DFT results

When NbN (P-6m2) is measured, the volume is 10.44 Å³/atom (diffraction). PET-OMAD-S (machine-learned potential) predicts that WC-type NbN (P-6m2) has a mean atomic volume of 11 A^3/atom.
PET-OMAD-S+D3(BJ) (machine-learned potential) predicts that ZnGa₂S₄ (Fd-3m) has a ΔE relative to I-4 of 54.08 meV atom⁻¹.
r2SCAN+rVV10 predicts that ordered Sn₀.₁₂₅Si₀.₈₇₅ (P3m1) (on the lattice of GeSi7) has a density of states within about 0.2 eV of the Fermi energy of 0.082 states/eV per atom.
revPBE gives InAl₂N₃ (Cc) (-2.25% biaxial strain in the (001) plane) a calculated band-gap energy of 2.3 eV.
HSE06@PBE gives Tl₂Se (P6₃/mmc) (at 0.5 GPa) (remark: doubtful: the step to a band edge, which was taken from another method's bands, may not hold here) a calculated direct band gap of 0.557 eV.
HSEsol gives PbSiSb₂ (R3m) (at 2 GPa) a calculated band-gap energy of 0.0 eV.
r2SCAN+D3(BJ) gives ordered W₀.₂₅Mo₀.₇₅S₁.₅Se₀.₅ (Pm) (+0.5% uniaxial strain along [010]) an a-axis length of 5.535 angstrom, a cell parameter along the b axis of 3.219 angstrom, a cell parameter along the c axis of 12.53 angstrom, a crystal density of 6.114 g/cc, a mean distance to the closest neighbouring atom of 2.419 angstrom and a minimum first-shell coordination distance d_min of Se of 2.523 angstrom.
MACE-MPA-0 (machine-learned potential) gives ordered TiTaSi₁.₅Ge₀.₅ (Pmm2) a lowest ω_opt(Γ) (< 0 if imaginary) of 82.26 cm⁻¹.
AM05 gives Na₂NiO₂ (I4/mmm) a polycrystalline transverse sound velocity of 1.842 km/s and an elastic Debye temperature θD of 232.0 K.
DFT (r2SCAN) predicts that Ca₄PBiO (I4mm) has a compression modulus of 53 GPa.
Measurements on HfS2 (P-3m1) find a band gap of 1.96 eV (n-type). TPSS predicts that 1T-HfS₂ (P-3m1) has a calculated band-gap energy of 0.9 eV.
PW91 predicts that NiAgAl₂ (R3m) (-3% biaxial strain in the (0001) plane) has a mean atomic volume of 14 A^3/atom.
PET-OMat-S (machine-learned potential) predicts that HfZrN2 (Pmmn) has a shear modulus (VRH average) of 142.9 GPa, a Young's modulus (Voigt–Reuss–Hill average) of 357.2 GPa, a νH of 0.249, a speed of sound (longitudinal, polycrystalline) of 6.431 km/s, a polycrystalline transverse sound velocity of 3.716 km/s and an elastic Debye temperature θD of 537.3 K.
DFT (PBE) gives HoV₄FeSn₇ (Imm2) an a-axis length of 5.560 angstrom, a cell parameter along the b axis of 9.741 angstrom and a cell parameter along the c axis of 9.435 angstrom.
PET-OMat-S (machine-learned potential) predicts that Ga4P2AsSb (R3m) has a lowest ω_opt(Γ) (< 0 if imaginary) of 42.01 cm⁻¹.
DFT (PBEsol) predicts that In₂Ga₂SbBi₃ (Pm) (-3.6% biaxial strain in the (001) plane, other dimensions held) (remark: doubtful) has a density of states within about 0.2 eV of the Fermi energy of 0.298 states/eV per atom.
MACE-MPA-0 (machine-learned potential) gives ordered Zn₀.₅Hg₀.₅S₀.₇₅Se₀.₂₅ (R3m) a lowest ω_opt(Γ) (< 0 if imaginary) of 24.61 cm⁻¹.
SCAN gives Y₂AlSi₂ (Immm) (+1.5% biaxial strain in the (001) plane) a calculated band-gap energy of 0.0 eV.
DFT (PBEsol) predicts that Ti₂Ta₂Co₅Ni (P4mm) (-1% uniaxial strain along [001]) has a density of states within about 0.2 eV of the Fermi energy of 1.115 states/eV per atom, a degree of spin polarisation around EF of -3.62 %, a maximum site-projected spin moment of 1.091 μB, an E(ε) − E(0) of 0.344 meV atom⁻¹ and a uniaxial stress (tension positive) of -0.729 GPa.
DFT (PBEsol) gives ScBi2FeO6 (R3) (remark: not the ground state; doubtful) a harmonic mean of the directional hole effective masses of 3.062 m_0.
DFT (PBE) gives Y₂Co₃Si₅ (C2/c) a ΔHf of -0.8 eV per atom.
When InP (F-43m) is measured, the shear modulus is 34 GPa and the Young's modulus is 89 GPa. Vashishta (force field) gives InP a shear modulus (VRH average) of 30.30 GPa, a Young's modulus (Voigt–Reuss–Hill average) of 79.76 GPa and an E − EWZ of -3.97 meV atom⁻¹.
Experimentally, Si (Fd-3m) at ambient pressure has a shear modulus of 65.97 GPa (298 K, quasi-isotropic) and a C12 of 65 GPa (298 K). Experimentally, Si (cubic, Fd-3m) at ambient pressure has a C44 of 79.2 GPa (single crystal, 298 K). Experimentally, Si (diamond, Fd-3m) at ambient pressure has a Young's modulus of 169 GPa (298 K, in the (111) plane) and a C11 of 165 GPa (single crystal). PBE+D3(BJ) gives Si (at 8 GPa) a shear modulus (VRH average) of 64.37 GPa, a Young's modulus (Voigt–Reuss–Hill average) of 165.1 GPa, a C11 of 189.7 GPa, a C12 of 95.06 GPa and a C44 of 79.12 GPa.
EAM (force field) predicts that Cu₃Al₅ (Pmm2) (-2.25% uniaxial strain along [001], other dimensions held) has an E(ε) − E(0) of 6.361 meV atom⁻¹ and a uniaxial stress (tension positive) of -6.806 GPa.